First-principles data

PdSn4 (Ccce, No. 68) by r2SCAN -> volume 24.2 Å³/atom [measured: volume 23.55 Å³/atom (diffraction)]
rutile tungsten dioxide (P4_2/mnm, No. 136), (001) face, 6.7 Å slab by PBE (remark: doubtful: it includes the strain energy of another functional's geometry) -> surface energy 1.57 J/m2
WMoSe2Te2 (P-6m2), neutral W interstitial, 24-atom cell by LDA -> theoretical gap between filled and empty levels 0.000 eV
α-rubidium tetrafluoroaluminate (P4/mbm, No. 127) by HSE06 -> theoretical smallest direct gap 9.195 eV
PtPdSi2 (Pmc2_1, No. 26), neutral boron interstitial (B(i)), 32-atom cell, μ_i = μ_i(pure element) by PET-OMAD-S (machine-learned potential) -> formation energy 2.45 eV
ordered W0.8Mo0.2SSe (Cm, No. 8), neutral sulfur antisite on the selenium site (S(Se)) (site 4 of 5), 30-atom cell, μ_i = μ_i(pure element) by LDA (remark: doubtful: it includes the strain energy of another functional's geometry) -> formation energy -0.62 eV
rhombohedral cadmium metastannate by r2SCAN -> volume 13.0 Å³/atom
BaSr2Ti2SnO9 (P3m1, No. 156) by rigid-ion Morse (force field) -> shear modulus (Hill average) 91.24 GPa, Young's modulus (Hill average) 230.5 GPa, highest zone-centre vibration of the computed cell 807.2 cm⁻¹, Poisson's ratio (Hill average) 0.263, longitudinal speed of sound in a polycrystal 6.978 km/s, transverse speed of sound in a polycrystal 3.957 km/s
Sb2SeTe2 (R3m, No. 160), 2D sheet, 1-layer-thick film by LDA (remark: doubtful) -> ionization potential 5.14 eV
ordered HfSnS1.5Te2.5 (Pm, No. 6) by PBE+D3(BJ) -> density of states within about 0.4 eV of the Fermi level 0.336 states/eV per atom
MnZnPd2 (Pmmm, No. 47) by PW91 -> magnetic moment 1.10 μB/atom
Ni3Sn (P63/mmc), neutral Sn vacancy, 24-atom cell, Sn-rich by PBEsol -> formation energy 3.61 eV
YLuO3 (R3c, No. 161) by mBJ (remark: doubtful) -> hole mass (harmonic mean over directions) 2.463 m_e
IrCuAl4 (I422, No. 97), substitutional gallium on the aluminum site (Ga(Al)), 1/16 substitution by PBEsol -> density of states within about 0.4 eV of the Fermi level 0.407 states/eV per atom
Ga2AlAs2Sb (Imm2, No. 44), neutral gallium vacancy defect (Vac(Ga)) (next to 4 As), 30-atom cell, μ_i = μ_i(pure element) by PBEsol (remark: doubtful) -> formation energy 3.06 eV
PbSnSe3 (P3m1) by rev-vdW-DF2 -> volume 27.5 Å³/atom